[PET-OMat-S (machine-learned potential)] YInB2N4 [Cm] (remark: without LO-TO splitting): highest zone-center phonon frequency = 1256 cm-1
[RPBE] HfZrSe3Te, freestanding sheet, biaxial strain ε∥ = +1%: theoretical band gap = 0.00 eV
[PBE+D3(BJ)] CdSiNSb [P3m1], under 1 GPa: volume = 20.6 Å³/atom
[PET-OMAD-S (machine-learned potential)] In2AsSb [P3m1], under 3 GPa: lowest optical phonon at the zone centre (negative if imaginary) = 30.65 cm⁻¹
[PBE+D3(BJ)] WZ GaAs (remark: without LO-TO splitting): highest zone-center phonon frequency = 269 cm-1; vs expt.: GaAs (P63mc): highest zone-centre phonon 267 cm⁻¹ (nanostructure, Raman scattering at room temperature)
[PET-OMat-S (machine-learned potential)] chromium sulfide CrS2 [Fd-3m]: volume = 17.9 Å³/atom
[GGA-PBE] TaW2MoS8 [P-6m2] (remark: doubtful: it includes the strain energy of another functional's geometry): formation energy = -0.95 eV/atom
[r²SCAN] ZrTi5C2N2 [C2]: density of states within about 0.2 eV of the Fermi level = 0.738 states/eV per atom
[PET-OMat-S (machine-learned potential)] NiAg3 intermetallic [Pm-3m] (remark: without LO-TO splitting): highest zone-center phonon frequency = 185 cm-1
[PBEsol0] tetragonal SiS2 [I-42d], +1.5% biaxial strain in the (001) plane: theoretical smallest direct gap = 4.563 eV
[rev-vdW-DF2] 2H-MoTe2 [P63/mmc], +2% biaxial strain in the (0001) plane, other dimensions held (remark: without LO-TO splitting): highest zone-center phonon frequency = 280 cm-1; vs expt.: unstrained MoTe2 (P63/mmc): highest zone-centre phonon 290 cm⁻¹ (micro-Raman)
[PBE+U] Fe2MnAs2O10 [Fddd]: volume = 12.0 Å³/atom
[MACE-MPA-0+D3(BJ) (machine-learned potential)] thenardite (Na2SO4) [Fddd], -1.5% (001) biaxial strain: energy relative to the unstrained cell = 1.842 meV/atom, mean in-plane stress, positive in tension = -1.628 GPa
[r²SCAN] cobalt nickel silicide Co3Ni2Si10 [I4/mmm], -1.6% (110) biaxial strain: density of states within about 0.4 eV of the Fermi level = 0.200 states/eV per atom
[GW (G0W0 from PBE)] indium aluminum oxide InAlO3 [R3m]: theoretical band gap = 3.67 eV
[PBE+U] potassium zinc manganese oxide K2ZnMn2O6 [C222_1]: largest spin moment on one atom = 3.120 μB
[GGA-PBEsol] PtNiCu6 intermetallic [P4/mmm], +3% (001) biaxial strain: volume = 11.7 Å³/atom
[r²SCAN] platinum telluride PtTe2, freestanding sheet: theoretical smallest direct gap = 1.271 eV
[SevenNet-0 (machine-learned potential)] Fe5Co3 [Cmmm], +0.75% biaxial strain in the (001) plane (remark: doubtful: it relaxed to a cell whose proportions differ from the given one's by over 8%): energy relative to the unstrained cell = 0.913 meV/atom, mean in-plane stress, positive in tension = 1.761 GPa
[GGA-PBE] LuCoMnO4 [R3m], -4.5% biaxial strain in the (0001) plane, other dimensions held: mean distance to the nearest neighbour = 1.942 Å, shortest distance from O to its first shell of neighbours = 1.894 Å, longest distance from O to its first shell of neighbours = 1.957 Å
[PBE0@PBE] Si3GeO8 [C2], under +2.25% shear between [010] and [001]: theoretical band gap = 7.50 eV
[GGA-PBEsol] titanium silicide TiSi [Cmmm], +2% [100] uniaxial strain, lateral dimensions fixed: density of states within about 0.2 eV of the Fermi level = 0.545 states/eV per atom, energy relative to the unstrained cell = 3.382 meV/atom, uniaxial stress, positive in tension = 4.030 GPa
[r2SCAN+D4] willemite-II Si3N4: energy relative to the Fd-3m structure = -53.36 meV/atom
[GW (G0W0 from PBE)] tin silicide SnSi7 [P-43m]: theoretical smallest direct gap = 0.665 eV